Simulation summary

At the r²SCAN+U level, KCuNiF₆ [No. 216] shows a volume per atom of 12.9 Å3/atom.
At the HSE level, lithium fluoride (LiF) [No. 194] shows a volume per atom of 9.4 Å3/atom. In experiments on LiF (Fm-3m), the volume is 8.17 Å³/atom (diffraction).
According to r²SCAN+rVV10, MnVOF3 [Pc] has a volume per atom of 11.6 Å3/atom.
According to r²SCAN, K2BaVAs2 [C2/m] has a volume per atom of 32.3 Å3/atom.
According to r²SCAN, Na3MgNi4O8 [P2/m] has a volume per atom of 9.6 Å3/atom.
According to r²SCAN, Zr3Ta5V16 [P-43m] (no spin) has a volume per atom of 15.5 Å3/atom.
At the GGA-PBE level, CaMgF₄ [No. 88] shows a volume per atom of 13.0 Å3/atom.
At the r²SCAN level, YIrSi [No. 187] shows a volume per atom of 19.8 Å3/atom.
According to GGA-PBE, titanite-type CaSi₂O₅ [No. 15] has a volume per atom of 10.4 Å3/atom. In the lab, it shows a volume of 10.00 Å³/atom (diffraction).
At the r²SCAN level, tribarium silicate (Ba₃SiO₅) [No. 140] shows a volume per atom of 16.7 Å3/atom. As measured, it has a volume of 16.62 Å³/atom (diffraction).
At the r²SCAN level, CsMnSb [No. 129] shows a volume per atom of 34.4 Å3/atom.
At the r²SCAN+D4 level, LiGaAsCl₇ [No. 186] shows a volume per atom of 28.0 Å3/atom.
At the r²SCAN+rVV10 level, Na3P [Fm-3m] shows a volume per atom of 20.5 Å3/atom. Measurements on Na3P (P63/mmc) find a volume of 23.32 Å³/atom (165 K, diffraction).
According to r²SCAN, Cs₃AgPt₂Te₄ [No. 12] has a volume per atom of 34.9 Å3/atom.
At the r²SCAN+rVV10 level, β-mercuric chromate shows a volume per atom of 14.6 Å3/atom.
At the r²SCAN level, Sr₃Pt₃Bi₄ [No. 220] shows a volume per atom of 27.8 Å3/atom.
According to r²SCAN+rVV10, Na₂Ca₃Sb₄ [No. 4] has a volume per atom of 29.0 Å3/atom.
According to r²SCAN+U, BaCrO4 [I41/a] (no spin) has a volume per atom of 15.7 Å3/atom. In experiments on BaCrO4 (Pnma), the volume is 15.38 Å³/atom (diffraction).
At the GGA-PBE level, sodium tetrafluoroaurate (NaAuF₄) [No. 140] shows a volume per atom of 15.0 Å3/atom. As measured, it has a volume of 13.90 Å³/atom (diffraction).
At the r²SCAN level, NaCrO4 [Cmcm] shows a volume per atom of 16.1 Å3/atom.
At the r²SCAN level, chalcopyrite ZnSiP2 [I-42d] shows a volume per atom of 18.9 Å3/atom.
At the r²SCAN level, YAlF6 [Imma] shows a volume per atom of 19.1 Å3/atom.
At the r²SCAN level, SrFe₂O(BO₃)₂ [No. 148] shows a volume per atom of 15.1 Å3/atom.
According to r²SCAN+U+rVV10, TiCl3 [C2/m] has a volume per atom of 24.2 Å3/atom. In experiments on it, the volume is 23.39 Å³/atom (diffraction).
At the r²SCAN level, ThMn₂B₆ [No. 71] shows a volume per atom of 9.4 Å3/atom.
According to r²SCAN, YAu [No. 63] has a volume per atom of 23.8 Å3/atom. In the lab, YAu (Pm-3m) shows a volume of 22.54 Å³/atom (diffraction).
According to r²SCAN+rVV10, K₃InBr₄ [No. 42] has a volume per atom of 34.9 Å3/atom.
At the r²SCAN+D4 level, C₃O₃N₃Br₃ [No. 42] shows a volume per atom of 17.6 Å3/atom.
At the GGA-PBE level, LiCa₂CuPb₅ [No. 123] shows a volume per atom of 28.8 Å3/atom.
According to HSE, Cs₂LuAuBr₆ [No. 225] has a volume per atom of 35.6 Å3/atom.
According to r²SCAN+U, SrBeWO5 [C2/c] has a volume per atom of 12.1 Å3/atom.
According to GGA-PBE, lithium hexafluoromanganate(IV) (Li₂MnF₆) [No. 136] has a volume per atom of 10.8 Å3/atom. In the lab, Li2MnF6 (P-3m1) shows a volume of 10.44 Å³/atom (diffraction).